[LDA] HfW3Mo2N6 [#12], P = 2 GPa: calculated band gap = 0.00 eV
[revPBE] Li2CdPb [#225]: lowest optical phonon at the zone centre (negative if imaginary) = 64.71 cm⁻¹
[optB88-vdW] SbTaCl8 [#65]: hole mass (harmonic mean over directions) = 1.116 m_e
[PBE] LaCeCu2Sn2 [#164]: largest spin moment on one atom = 0.651 μB
[HSE06@PBE] anti-CdCl2-type cesium oxide [#166], (0001) in-plane biaxial strain of -0.75%: calculated smallest direct gap = 2.956 eV [observed: unstrained Cs2O (R-3m): smallest direct gap 2.2 eV (powder, 4.2 K, optical absorption)]
[HSE06@PBE] ordered Cs0.5Na0.5Cl [#166], (0001) in-plane biaxial strain of -1.5%: calculated smallest direct gap = 5.889 eV
[PET-OMat-S (machine-learned potential)] FeNiF4 [#65]: volume = 12.2 Å³ per atom
[rigid-ion Morse (force field)] ZrSiO4 (zirconium silicate) [#216]: lowest optical phonon at the zone centre (negative if imaginary) = 75.08 cm⁻¹
[PBE] beta-silicon nitride (remark: doubtful: it includes the strain energy of another functional's geometry): formation energy = -1.09 eV per atom [observed: formation enthalpy -828 kJ/mol (powder, 298.15 K, fluorine combustion calorimetry)]
[PBE] NaPt3C [#191]: volume = 15.0 Å³ per atom
[PBEsol] Hf2W3N5 [#166]: formation energy = -0.75 eV per atom
[PBE] TaRh2CuAl8 [#65]: density = 5.104 g/cm³, mean distance to the nearest neighbour = 2.590 Å, lattice constant a = 5.554 Å, lattice constant b = 8.888 Å, lattice constant c = 8.779 Å, mean distance from the Ta site to its 10 nearest neighbours = 2.658 Å